Calculated properties

crystal	symmetry	system	lab value	theory	remark	result
Fe2P2O7	C2/m	-	Fe2P2O7 (P21/c): volume = 11.11 Å³/atom (298 K, diffraction)	r2SCAN+rVV10	-	average volume per atom 10.9 A^3/atom
Al8Ti	I4/mmm, No. 139	-	-	SevenNet-l3i5 (machine-learned potential)	without LO-TO splitting	highest phonon wavenumber at q = 0 (without LO–TO splitting) 283 cm^-1
AmOCl (americium oxychloride)	P4/nmm, No. 129	(101) surface, thickness t = 13.6 Å	-	HSEsol	-	total magnetic moment per atom 2.00 Bohr magnetons per atom
MoTa2Zr2C5(010)	Imm2, No. 44	thickness t = 4.5 Å	-	r²SCAN	-	average nearest-neighbor distance ⟨dNN⟩ 2.156 Å; separation of the film's two opposite outermost atomic planes 2.676 Å; minimum nearest-neighbour distance 2.053 Å
Al3Ga2Mg2(100)	C2/m, No. 12	thickness t = 9.5 Å	-	r²SCAN	-	surface energy γ 0.74 J/m²
Hf8C2N3	C2/m, No. 12	neutral vacant C site, 26-atom supercell	-	LDA	-	DOS within ~0.4 eV of EF 0.489 states/eV per atom
A15 PdV3	-	vanadium-site Nb, 1/24 substitution	-	rMS-RPBEl	-	DOS within ~0.4 eV of EF 1.278 states/eV per atom
NbZrHfS6	-	two-dimensional crystal	-	HSE	-	WF 5.43 eV
Ga6Se5S	Cm, No. 8	-	-	HISS	doubtful	electron effective mass m* 0.38 m_0
NbTaHf2C4	I4/mmm, No. 139	neutral vacant Hf site, 32-atom supercell	-	r²SCAN	-	DOS within ~0.4 eV of EF 0.256 states/eV per atom
La2SeS	P4/mmm, No. 123	-	-	r²SCAN	-	calculated electronic band gap 0.00 eV
Sb2InS4Cl	P-1, No. 2	-	Sb2InS4Cl (C2/m): volume = 24.32 Å³/atom (293 K, diffraction)	PET-OMAD-S (machine-learned potential)	-	average volume per atom 21.8 A^3/atom
SrNiO3 (strontium nickelate)	P63mc, No. 186	(10-10) surface, thickness t = 13.9 Å	-	r2SCAN+rVV10	-	E_vac − E_CBM 2.89 eV
CuThPO(100)	P4/nmm, No. 129	thickness t = 7.7 Å	-	r²SCAN	-	calculated smallest direct gap 0.311 eV
Cu3SbTe4	I-42m, No. 121	-	-	HSE	-	DOS within ~0.4 eV of EF 0.182 states/eV per atom
MnPd14Ga	P4/mmm	neutral Pd vacancy (site 5 of 5), 32-atom cell	-	r²SCAN	-	DOS within ~0.4 eV of EF 1.039 states/eV per atom; spin polarization P close to the Fermi level -7.30 %; maximum atom-resolved spin moment 4.291 Bohr magnetons
titanium dioxide-II	Pbcn, No. 60	Ti-site Ir, 1/8 substitution	-	LDA	-	net spin magnetic moment per cell 1 Bohr magnetons; maximum atom-resolved spin moment 0.523 Bohr magnetons
BiLaNa2Te4	P2/m, No. 10	La-site Sr, 1/4 substitution	-	SevenNet-0 (machine-learned potential)	-	ΔE_sub 0.68 eV
Cs2NH5	Cm, No. 8	-	-	BLYP+D3(BJ)	doubtful: it relaxed to a cell whose proportions differ from the given one's by over 8%	average volume per atom 19.6 A^3/atom
La7Bi2SbN2	I4/mmm	Fe substituting for Bi, 1 in 4	-	r²SCAN	-	cell length a 5.055 Å; c 26.52 Å; avg. dopant–NN distance (9 neighbors) 3.410 Å; ΔV/V (per-atom volumes) -1.522 %
Nb2WS5Se	Cm	neutral Nb vacancy, 36-atom cell, from the pure elements	-	rVV10	-	defect formation enthalpy ΔHf 5.66 eV
CoZrSi	Pnma, No. 62	Si-site Ga, 1/8 substitution	-	SG4	-	DOS within ~0.4 eV of EF 0.716 states/eV per atom
GaAl4N2P3	I-4m2	(100) surface, 7.2 Å film	-	HSE	-	IP 5.13 eV
RhTi2	I4/mmm, No. 139	Ti-site Mn, 1/18 substitution	-	r²SCAN	-	DOS within ~0.4 eV of EF 0.600 states/eV per atom; spin polarization P close to the Fermi level 11.38 %; maximum atom-resolved spin moment 3.738 Bohr magnetons
Ir4Mn(001)	I4/m, No. 87	thickness t = 3.8 Å	-	BLYP	not the ground state; doubtful: it includes the strain energy of another functional's geometry	surface energy γ 2.33 J/m²
Zn2MgS2Se	Imm2, No. 44	Mg-site Sb, 1/9 substitution	-	r²SCAN	-	net spin magnetic moment per cell 1 Bohr magnetons; maximum atom-resolved spin moment 0.280 Bohr magnetons
CaLi2I4(110)	C2/m, No. 12	thickness t = 8.6 Å	-	GGA-PBEsol	-	surface energy γ 0.19 J/m²
TaNbPd	P4/nmm	(100) surface, 6.5 Å film	-	MACE-MPA-0 (machine-learned potential)	-	surface energy γ 2.38 J/m²
InGa7Se6S2	P3m1	Pb substituting for In, 1 in 4	-	r2SCAN+D3(BJ)	-	cell length a 3.748 Å; c 32.23 Å; avg. dopant–NN distance (4 neighbors) 2.754 Å; ΔV/V (per-atom volumes) 0.603 %
CsO (cesium peroxide)	Cmce, No. 64	(110) surface, thickness t = 15.9 Å	-	LDA	-	calculated smallest direct gap 1.073 eV
SbGaS2Te(010)	Cc, No. 9	thickness t = 13.9 Å	-	GGA-PBEsol	-	average nearest-neighbor distance ⟨dNN⟩ 2.385 Å; separation of the film's two opposite outermost atomic planes 13.30 Å; minimum nearest-neighbour distance 2.230 Å
Ni3Fe2Mn(010)	Amm2, No. 38	thickness t = 6.9 Å	-	r²SCAN	doubtful: it includes the strain energy of another functional's geometry	surface energy γ 2.19 J/m²